We ran r²SCAN on Ta$_{2}$LaCsO$_{7}$ (P4/mmm, #123) and found that its modulus of elasticity in shear is 48 GPa and its Young's modulus is 122 GPa.

We ran GGA-PBE on Ru$_{4}$EuB$_{4}$ (P4$_{2}$/n, #86) and found that its cell volume per atom is 12.6 Å³ per atom.

We ran r²SCAN on Co$_{3}$NaS$_{5}$ (Cmcm, #63) and found that its magnetic moment is 0.00 μB per atom.

We ran HSE on ScCuSrS$_{3}$ (Cmcm, #63) and found that its calculated band gap E$_{g}$ is 1.89 eV. As measured, it has a band gap of 2.24 eV (powder, diffuse reflectance).